With r2SCAN+rVV10, we obtain for Cs2AgNbSe4 (Fddd, orthorhombic) a mean atomic volume of 34.5 Å^3/atom. Measurements on Cs2AgNbSe4 (Fddd) find a volume of 34.89 Å³/atom (diffraction). Calculations on Ti$_2$Ge (#189) with r2SCAN+rVV10 yield a mean atomic volume of 16.1 Å^3/atom. Calculations on La10Pb3Sb3 (P-62m) with r2SCAN+rVV10 yield a mean atomic volume of 33.8 Å^3/atom. With r²SCAN, we obtain for Ba$_8$HfW$_{16}$O$_{51}$(TeO$_3$)$_7$ (#8) a mean atomic volume of 14.9 Å^3/atom. With r2SCAN+U, we obtain for IrVO5 (C2/c) a mean atomic volume of 13.1 Å^3/atom. With r²SCAN, we obtain for LaRh$_2$Ge$_2$ (#139) a mean atomic volume of 18.7 Å^3/atom. With r2SCAN+rVV10, we obtain for Bi$_4$As$_3$S (#6) a mean atomic volume of 27.0 Å^3/atom. Calculations on zircon-type ScAsO$_4$ (#141) with HSE06 yield a mean atomic volume of 11.5 Å^3/atom. With LDA, we obtain for Ni$_2$NbSn (#225) a mean atomic volume of 13.9 Å^3/atom. Measurements on it find a volume of 14.74 Å³/atom (diffraction). Calculations on Pb$_{16}$PtZr$_{12}$Ti$_3$O$_{48}$ (#1) with r²SCAN yield a mean atomic volume of 14.2 Å^3/atom. Calculations on Sc2BC2 (I4/mmm) with PBEsol yield a mean atomic volume of 11.5 Å^3/atom. Calculations on ScZrTe$_4$ (#10) with r2SCAN+D4 yield a mean atomic volume of 30.9 Å^3/atom.